Calculated properties

Q: What does LDA give for Co2Ir (P-6m2) (remark: not the ground state)?
A: The magnetic moment is 0.95 μB per atom.

Q: What does BEEF-vdW give for TiCoGe (No. 189) (+1.2% biaxial strain in the (0001) plane)?
A: The magnetic moment is 0.17 μB per atom.

Measurements on LaFeO3 (orthorhombic perovskite, Pnma) at ambient pressure find a saturation moment per atom of 0.0088 μB (single crystal, in a saturating field, weak ferromagnetic moment of canted antiferromagnet).
Task: estimate the LDA result for rhombohedral LaFeO3 (R-3c) (at 2.5 GPa).
Answer: magnetic moment 0.62 μB per atom

Q: What does PBEsol give for Ag2MnPbTe4 (No. 121)?
A: The magnetic moment is 0.43 μB per atom.

Task: estimate the r2SCAN+rVV10 result for η-manganese(II) nitride (-1.6% uniaxial strain along [001]).
Answer: magnetic moment 0.00 μB per atom

Q: What does r2SCAN give for AgMnInTe3 (No. 1) (-1.5% biaxial strain in the (100) plane)?
A: The magnetic moment is 0.00 μB per atom.

Task: estimate the HSE12s result for vanadium dioxide(R) (at 2.5 GPa).
Answer: magnetic moment 0.33 μB per atom

Q: What does HSE06 give for In2MnZnF6 (No. 225) (+2% biaxial strain in the (110) plane, other dimensions held)?
A: The magnetic moment is 0.50 μB per atom.

Task: estimate the PBEsol result for Y4VP2Se (No. 10).
Answer: magnetic moment 0.48 μB per atom

Task: estimate the PBEsol result for Ca2ScRuO6 (No. 225) (remark: not the ground state).
Answer: magnetic moment 0.22 μB per atom

Task: estimate the AM05 result for YScCu (I4mm) (on the lattice of YScAg).
Answer: magnetic moment 0.00 μB per atom

Q: What does r2SCAN give for Hf2TaVS4Se4 (No. 12)?
A: The magnetic moment is 0.17 μB per atom.

Experiment gives unstrained BaFeO3 (cubic perovskite, Pm-3m) a saturation moment per atom of 0.7 μB (powder, in a saturating field, magnetisation).
Q: What does HISS give for cubic BaFeO3 (Pm-3m) (-1.2% biaxial strain in the (111) plane)?
A: The magnetic moment is 0.80 μB per atom.

Task: estimate the r2SCAN+rVV10 result for WRuCoPt (Pmmm) (on the lattice of WRuCoNi).
Answer: magnetic moment 0.24 μB per atom

Task: estimate the r2SCAN+rVV10 result for ZrMn2O6 (No. 162) (at 5 GPa) (remark: not the ground state).
Answer: magnetic moment 0.67 μB per atom

Task: estimate the PBEsol result for MnIrCoGe (F-43m) (at 6 GPa).
Answer: magnetic moment 1.25 μB per atom

Q: What does PBEsol give for manganese monoxide (No. 160)?
A: The magnetic moment is 0.00 μB per atom.

Q: What does LDA give for V4SiSe8 (F-43m)?
A: The magnetic moment is 0.13 μB per atom.

Q: What does PBEsol give for Ru2Si (No. 189) (on the lattice of Pd2Si)?
A: The magnetic moment is 0.11 μB per atom.

Task: estimate the r2SCAN+rVV10 result for Cd3Mn2SeTe4 (No. 119) (remark: not the ground state).
Answer: magnetic moment 1.00 μB per atom

Q: What does rVV10 give for Cu2RuBr6 (R-3)?
A: The magnetic moment is 0.22 μB per atom.

Task: estimate the rev-vdW-DF2 result for HfNbMn2 (No. 123).
Answer: magnetic moment 0.09 μB per atom

Q: What does PBEsol give for MnSi2 (P4/mmm)?
A: The magnetic moment is 0.12 μB per atom.

Task: estimate the LDA result for FePtNi2N (No. 123) (remark: not the ground state).
Answer: magnetic moment 0.00 μB per atom